Calculated properties

## half-Heusler SnAuLu, at 3 GPa
r2SCAN results
volume per atom: 23 Å^3/atom
experiment: SnAuLu (F-43m) at ambient pressure: volume = 23.58 Å³/atom (diffraction)

## wurtzite ZnS [P63mc], +3.6% shear strain between [11-20] and [1-100]
PBEsol results
theoretical bandgap: 1.8 eV
experiment: unstrained ZnS (2H, P63mc): band gap = 3.91 eV (2 K, gap at Gamma)

## CaF2 [Fm-3m]
LDA results
mass density: 3.416 g cm⁻³
average nearest-neighbor distance: 2.310 Å
unit cell dimension a: 5.335 Å
mean bond length between the Ca site and its 8 nearest neighbours: 2.310 Å
experiment: density = 3.18 g/cm³ (natural), a = 5.464 Å (cubic)

## SiGe [#160], -0.5% biaxial strain in the (11-20) plane
PET-OMat-S (machine-learned potential) results
elastic strain energy: 0.616 meV per atom
mean in-plane normal stress in the tension-positive convention: -0.873 GPa

## GaInSSe, sheet
PBE+SOC results
remark: doubtful
electron affinity: 4.4 eV

## Lu2GaScO6 [P-6m2], +4.5% uniaxial strain along [1-100]
LDA results
unit-cell parameter c: 11.58 Å
mass density: 7.567 g cm⁻³
average nearest-neighbor distance: 2.011 Å
minimum first-shell coordination distance d_min of Ga: 1.855 Å
first-shell Ga bond distance (max.): 2.063 Å
average lateral strain: -1.496 %

## In2PtBi2 [C2/c]
PBE results
minimum first-shell coordination distance d_min of Bi: 2.928 Å
first-shell Bi bond distance (max.): 2.953 Å

## GeSi₁₁ [#156]
GFN1-xTB (tight binding) results
volume per atom: 22 Å^3/atom